Calculated properties

When AgBr4Cs2 in No. 65 (nonmagnetic calculation) is calculated with HSEsol, the average volume per atom is 36.5 A^3/atom.
We ran r2SCAN+rVV10 on F6LuMgRb in No. 216 and found that its ρ_calc is 4.72 g/cm^3, its signed distance to the hull of all other phases (positive above) is 83 meV per atom and its cohesive energy Ec is 5.30 eV per atom.
When LiO6RhSi2 in No. 15 is calculated with r2SCAN+rVV10, the ρ_calc is 4.21 g/cm^3, the signed distance to the hull of all other phases (positive above) is 28 meV per atom and the cohesive energy Ec is 5.83 eV per atom.
When nickel selenate in No. 63 is calculated with PBE, the site magnetic moment (max.) is 1.52 μ_B, the magnetization is 0.00 T and the energy of the lowest non-ferromagnetic order relative to the ferromagnetic state is -51 meV per magnetic atom.
We ran r2SCAN on CuLi3O2 in No. 136 and found that its ρ_calc is 3.04 g/cm^3, its signed distance to the hull of all other phases (positive above) is 140 meV per atom and its cohesive energy Ec is 3.89 eV per atom.
We ran r2SCAN on Cu4MgY in No. 216 and found that its ρ_calc is 6.62 g/cm^3, its signed distance to the hull of all other phases (positive above) is -33 meV per atom, its cohesive energy Ec is 3.79 eV per atom and its density of states at the Fermi energy is 0.39 per eV per atom.
When forsterite (magnesium orthosilicate) in No. 62 is calculated with r2SCAN, the magnetic moment per atom is 0.00 μB per atom.
We ran r2SCANh on GdGeNaO6Ti in No. 7 and found that its theoretical smallest direct band-gap energy Eg,dir is 4.47 eV and its ρ_calc is 6.23 g/cm^3.
We ran r2SCAN+rVV10 on CuAu-ordered copper gallium telluride and found that its average volume per atom is 26.9 A^3/atom.
We ran r2SCAN on CaIr2P2 in No. 152 and found that its average volume per atom is 17.8 A^3/atom. In the lab, it shows a volume of 17.74 Å³/atom (diffraction).
We ran r2SCAN on KLaTe2 in R-3m and found that its magnetic moment per atom is 0.00 μB per atom.
When CsMnAu4Ga3 in P1 is calculated with r2SCAN, the average volume per atom is 22.4 A^3/atom.
When CrMoO4 in No. 12 is calculated with r2SCAN, the ρ_calc is 5.68 g/cm^3, the signed distance to the hull of all other phases (positive above) is -16 meV per atom and the cohesive energy Ec is 5.68 eV per atom.
We ran r2SCAN on potassium ferrate(V) in No. 121 and found that its theoretical smallest direct band-gap energy Eg,dir is 0.85 eV.
When MoO4P in No. 63 is calculated with r2SCAN+U, the bulk modulus is 117 GPa.
When Ac2Ba3Sb2Se3 in No. 160 (compare: mixture) is calculated with PBE against the same mixture, the E(compound) − E(competing-phase mixture) in DFT-PBE is 41 meV per atom.
When KBiCl2F6 in P63/mmc is calculated with r2SCAN, the average volume per atom is 20.4 A^3/atom.
We ran r2SCAN on CsNO2W in No. 57 and found that its average volume per atom is 21.3 A^3/atom.
When ilmenite-type cobalt metatitanate is calculated with r2SCAN+U, the magnetic moment per atom is 0.00 μB per atom.
When ClF3Re in No. 129 is calculated with r2SCAN+rVV10, the magnetic moment per atom is 0.00 μB per atom.
When HoS2Zr in No. 194 is calculated with PBE (remark: 4f moments left out), the magnetic moment per atom is 0.00 μB per atom.
When CdF4Fe in No. 80 is calculated with r2SCAN+U, the theoretical band gap Eg is 1.56 eV.
We ran PBE on Co4LaMn in No. 65 and found that its site magnetic moment (max.) is 3.35 μ_B, its magnetization is 1.14 T, its absolute spin polarisation at the Fermi level is 67 % and its energy of the lowest non-ferromagnetic order relative to the ferromagnetic state is 79 meV per magnetic atom.
We ran r2SCAN+rVV10 on AgAuI2 in No. 154 and found that its magnetic moment per atom is 0.00 μB per atom.
When SrCu2O2 in I41/amd is calculated with r2SCAN, the theoretical smallest direct band-gap energy Eg,dir is 2.12 eV. In experiments on SrCu2O2 (I41/amd), the band gap is 3.3 eV.
When Ti3Os in Pm-3n is calculated with r2SCAN, the average volume per atom is 15.6 A^3/atom.
When Bi8Ni5Th6 in No. 82 is calculated with r2SCAN, the ρ_calc is 11.91 g/cm^3, the signed distance to the hull of all other phases (positive above) is -2 meV per atom and the cohesive energy Ec is 4.80 eV per atom.
We ran r2SCAN on Pt5Se4 in No. 14 and found that its magnetic moment per atom is 0.00 μB per atom.
We ran r2SCAN on PdSiV in No. 62 and found that its site magnetic moment (max.) is 1.90 μ_B, its magnetization is 0.00 T, its absolute spin polarisation at the Fermi level is 0.0 % and its energy of the lowest non-ferromagnetic order relative to the ferromagnetic state is -139 meV per magnetic atom.
We ran PBEsol on Ti5SiAs2 in I4/mcm and found that its theoretical band gap Eg is 0.00 eV.
We ran r2SCAN+D4 on Cl9P in No. 5 and found that its formation energy per atom is -0.55 eV per atom.
We ran r2SCAN on Ba2S6TiV in No. 164 and found that its ρ_calc is 4.16 g/cm^3, its signed distance to the hull of all other phases (positive above) is 28 meV per atom and its cohesive energy Ec is 4.90 eV per atom.